zinc hexafluorostannate (ZnSnF<sub>6</sub>) (P312) was studied in PBEsol+D3(BJ), where its mean atomic volume equals 12.5 Å3/atom. As measured, ZnSnF6 (R-3) has a volume of 13.55 Å³/atom (diffraction).

Sc4S (R-3m) (at 0.5 GPa) was studied in GGA-PBEsol, where its mean atomic volume equals 21.7 Å3/atom.

Within HISS+SOC, Ag<sub>3</sub>As<sub>2</sub>AuCsRb (Cm) is found to have a mean atomic volume of 34.9 Å3/atom.

Within PET-OMAD-S (machine-learned potential), Zn2SiO4 (I-42d) (at 3 GPa) is found to have a mean atomic volume of 11.1 Å3/atom. When Zn2SiO4 (R-3) at ambient pressure is measured, the volume is 12.42 Å³/atom (diffraction).

Cd<sub>3</sub>S<sub>4</sub>SeZn<sub>2</sub> (R3m) was studied in Stillinger-Weber (force field), where its mean atomic volume equals 23.1 Å3/atom.

Within rVV10, RuHCl6 (C2/m) (at 2 GPa) is found to have a mean atomic volume of 20.2 Å3/atom.

Within DFT-LDA, CGe<sub>6</sub>Si (R3m) is found to have a mean atomic volume of 18.8 Å3/atom.

rock-salt indium(III) arsenide was studied in GGA-PBEsol, where its mean atomic volume equals 22.5 Å3/atom. As measured, InAs (F-43m) has a volume of 27.79 Å³/atom (diffraction).

Cd2Zn3O5 (R3m) was studied in r²SCAN, where its mean atomic volume equals 13.4 Å3/atom.

VW<sub>2</sub> (I4/mmm) was studied in HSE, where its mean atomic volume equals 14.8 Å3/atom.

Within OFR2, AlAuNb (I4mm) is found to have a mean atomic volume of 16.3 Å3/atom.

Within rVV10, SSe<sub>5</sub>Ti<sub>3</sub> (P3m1) is found to have a mean atomic volume of 22.0 Å3/atom.

Within optPBE-vdW, PtCu3 (Cmmm) is found to have a mean atomic volume of 13.3 Å3/atom.

HfNb<sub>5</sub> (C2/m) (under uniaxial strain of -1% in the [100] direction) was studied in PET-OMat-S (machine-learned potential), where its mean atomic volume equals 18.9 Å3/atom.

Within DFT-LDA, mercuric selenide (HgSe) (P3<sub>2</sub>21) (under uniaxial strain of -1.5% in the [1-100] direction) is found to have a mean atomic volume of 24.0 Å3/atom. When unstrained HgSe (F-43m) is measured, the volume is 28.07 Å³/atom (diffraction).

TaNi5 (F-43m) was studied in HSEsol, where its mean atomic volume equals 11.2 Å3/atom.

CaCu<sub>2</sub>Ga<sub>2</sub>Sc (P-3m1) was studied in HSE, where its mean atomic volume equals 18.9 Å3/atom.

Within WC, FeV<sub>4</sub>W<sub>3</sub> (Im-3m) is found to have a mean atomic volume of 13.7 Å3/atom.

C<sub>2</sub>N<sub>2</sub>TaZr<sub>3</sub> (P-6m2) was studied in GGA-PBEsol, where its mean atomic volume equals 11.8 Å3/atom.

Within r²SCAN, As<sub>7</sub>SbTa<sub>4</sub> (P1) is found to have a mean atomic volume of 18.7 Å3/atom.

Within r²SCAN0, In2AlBAs4 (Amm2) (+1.5% biaxial strain in the (001) plane) is found to have a mean atomic volume of 22.9 Å3/atom.

IK<sub>2</sub>O<sub>6</sub>Y (Fm-3m) ((001) plane strained biaxially by +1%) was studied in GGA-PBEsol, where its mean atomic volume equals 14.1 Å3/atom.

Within PET-OMAD-S (machine-learned potential), double perovskite barium zinc tungstate ((110) plane strained biaxially by +2.4%) is found to have a mean atomic volume of 13.7 Å3/atom. Experiment gives unstrained Ba2ZnWO6 (Fm-3m) a volume of 13.37 Å³/atom (diffraction).

FrMgI<sub>3</sub> (P6<sub>3</sub>/mmc) was studied in SCAN, where its mean atomic volume equals 42.1 Å3/atom.